Calculated properties

SnCdP₂ in P4̄m2, tetragonal
functional: DFT-HSE06
volume: 25.4 Å³/atom

Pt2Te3 in P63/mmc
functional: r2SCAN+D4
volume: 23.5 Å³/atom
lab value: Pt2Te3 (R-3m): volume = 23.54 Å³/atom (diffraction)

rutile WO₂
functional: DFT-r2SCAN
volume: 11.0 Å³/atom
lab value: WO2 (P21/c): volume = 11.09 Å³/atom (diffraction)

(ClF2)(PF6) in P-1
functional: r2SCAN+rVV10
volume: 12.7 Å³/atom

Au3Si2 in R-3c
functional: DFT-r2SCAN
volume: 18.4 Å³/atom

Ga₂Be₅N₂S₅ in R3m, rhombohedral
functional: DFT-r2SCAN
volume: 13.3 Å³/atom

Al₆N₅ in P3m1, trigonal
functional: DFT-r2SCAN
volume: 11.1 Å³/atom

Sc₃SiB₅ in Amm2, orthorhombic
functional: r2SCAN+rVV10
volume: 11.0 Å³/atom

NbTiTe₃ in Cm, monoclinic
functional: r2SCAN+D4
volume: 25.8 Å³/atom

Sc₂LuNdO₆ in Pmn2₁, orthorhombic
functional: DFT-r2SCAN
volume: 12.4 Å³/atom

SrNa₂N₆ in Immm, orthorhombic
functional: DFT-r2SCAN
volume: 14.2 Å³/atom

LiNi6O7 in C2/m
functional: DFT-r2SCAN
volume: 8.8 Å³/atom

CoBe6 in R-3
functional: DFT-r2SCAN
volume: 8.3 Å³/atom

W₂Sn₅S₁₃ in P312, trigonal
functional: HSE06+D3
volume: 21.8 Å³/atom

GaZnYLaGeAsO₂ in R3m, rhombohedral
functional: r2SCAN+rVV10
volume: 18.5 Å³/atom

FeBeZn₂Si₂O₈ in R3, rhombohedral
functional: r2SCAN+U
volume: 11.5 Å³/atom

Ga₁₂NiO₁₉ in R3̄, rhombohedral
functional: DFT-r2SCAN
volume: 10.4 Å³/atom

VAg₃O₄ in P4̄3n, cubic
functional: r2SCAN+U
volume: 14.2 Å³/atom
lab value: VAg3O4 (C2/c): volume = 14.55 Å³/atom (153 K, diffraction)

ZnLi₂I₄ in Fd3̄m, cubic
functional: r2SCAN+rVV10
volume: 30.3 Å³/atom
lab value: ZnLi2I4 (Pnma): volume = 31.79 Å³/atom (diffraction)

V₄Hf₃O₁₆ in C2, monoclinic, ISPIN = 1
functional: r2SCAN+U
volume: 11.0 Å³/atom

In₃YNd₂O₉ in P6₃cm, hexagonal
functional: r2SCAN+rVV10
volume: 14.6 Å³/atom

Ga₂Ni₃Ge in P6/mmm, hexagonal
functional: DFT-r2SCAN
volume: 13.9 Å³/atom

FeF4 in I41md
functional: DFT-HSE06
volume: 12.8 Å³/atom

Pd₅Mg₃Li₁₃Ge₅Te₃ in R3m, rhombohedral
functional: r2SCAN+rVV10
volume: 16.7 Å³/atom